Calculated properties

Crystal; Space group; Case; Theory; Remark; Result; measured
Si2N2O; Cmc21; Au substituting for Si, 1 in 16; mBEEF; -; "net spin moment of the cell 1 μB; largest spin moment on one atom 0.277 μB"; -
B₂CPt₂Th; I4/mmm; -; r²SCAN; -; formation energy -0.73 eV/atom; -
Cu₂HgSSe₃Si; Cm; (010) slab, 8.0-Å-thick slab; r²SCAN; -; electron affinity 4.41 eV; -
CaLa2O4; Fd-3m; S substituting for O, 1 in 32; HSE; -; "calculated widest gap near the Fermi level 4.545 eV; calculated gap between filled and empty levels 4.545 eV"; -
Cl₆CrCs₂Pb; I4/m; Pb-site Bi (Bi_Pb), sublattice concentration 1/4; GGA-PBEsol; -; "density of states within about 0.4 eV of the Fermi level 0.172 states/eV per atom; spin polarisation near the Fermi level 98.63 %; net spin moment of the cell 17 μB; largest spin moment on one atom 3.547 μB"; -
Ge₉Sn₅; Cm; neutral Sn-site vacancy (V_Sn) (site 2 of 5), 42-site supercell, μ_Ge at the Ge-rich limit; GGA-PBEsol; -; formation energy 2.16 eV; -
CrFe₃V₄; P4/mmm; neutral Fe antisite on the Cr site (Fe_Cr), supercell size: 32 atoms; GGA-PBEsol; -; "density of states within about 0.4 eV of the Fermi level 1.164 states/eV per atom; spin polarisation near the Fermi level 35.37 %; net spin moment of the cell 7.311 μB; largest spin moment on one atom 0.974 μB"; -
Cu2Al; Cmcm; -; WC; doubtful: it includes the strain energy of another functional's geometry; formation energy -0.21 eV/atom; Cu2Al (phase not stated): formation enthalpy -16.5 kcal/mol (298 K)
Cr₂Se₃; P-31c; -; r²SCAN; -; "density of states within about 0.4 eV of the Fermi level 0.153 states/eV per atom; largest spin moment on one atom 3.153 μB"; Cr2Se3 (R-3): ordered moment 2.6 μB (for Cr, 6.5 K, quoted from the magnetic structure study of Adachi et al.)
NbTa₈; I4/mmm; (110) slab, 13.9-Å-thick slab; mBEEF; -; work function 4.75 eV; -
NiSiZr; I4/mmm; (001) slab, 6.5-Å-thick slab; GGA-PBEsol; -; density of states within about 0.2 eV of the Fermi level 1.471 states/eV per atom; -
IrInO4; I41md; neutral Ir vacancy, 24-atom cell, from the pure elements; vdW-DF-cx; -; formation energy 5.40 eV; -
CdGeN₂; I-42d; (110) slab, 3.5-Å-thick slab; r²SCAN; -; ionization energy 5.48 eV; -
C₄Sc₂Zr₃; C2/m; (001) slab, 14.1-Å-thick slab; HSE; doubtful: it includes the strain energy of another functional's geometry; surface energy 1.50 J/m2; -
Cu₆NiZn; P4/mmm; neutral interstitial H (Hᵢ), supercell size: 32 atoms; BLYP; -; density of states within about 0.4 eV of the Fermi level 0.329 states/eV per atom; -
CuGaNSr; P4/nmm; -; GGA-PBEsol; -; bulk modulus 85 GPa; -